Ta2WMo2C5 (P3m1) (+1% biaxial strain in the (0001) plane) was studied in PET-OMAD-S (machine-learned potential), where its average volume per atom equals 10.8 A^3/atom.
Within PET-OMAD-S (machine-learned potential), ordered CdSe₀.₇₅S₀.₂₅ (Pm3̄m, No. 221) (+1% isotropic strain within the (001) plane) is found to have an average volume per atom of 22.0 A^3/atom.
Within r²SCAN, ordered AlP₀.₅As₀.₅ (P3m1, No. 156) ([112̄0] axis strained uniaxially by +1.5%) is found to have an average volume per atom of 21.9 A^3/atom.
Na₂O (sodium oxide) (Pn3̄m, No. 224) was studied in MACE-MPA-0 (machine-learned potential), where its average volume per atom equals 21.1 A^3/atom. In the lab, Na2O (Fm-3m) shows a volume of 14.25 Å³/atom (diffraction).
magnesium scandium sulfide thiospinel (+3% isotropic strain within the (001) plane) was studied in GGA-PBEsol, where its average volume per atom equals 21.4 A^3/atom. Experiment gives unstrained MgSc2S4 (Fd-3m) a volume of 21.43 Å³/atom (diffraction).
Within MACE-MPA-0+D3(BJ) (machine-learned potential), BGaN₂ (Pmm2, No. 25) is found to have an average volume per atom of 12.1 A^3/atom.
N₂RuZr (P3̄m1, No. 164) was studied in MACE-MPA-0 (machine-learned potential) (remark: doubtful: it relaxed to a cell whose proportions differ from the given one's by over 8%), where its average volume per atom equals 11.4 A^3/atom.
AsGa₆N₅ (P31m, No. 157) (+1.6% isotropic strain within the (0001) plane) was studied in GGA-PBE, where its average volume per atom equals 13.7 A^3/atom.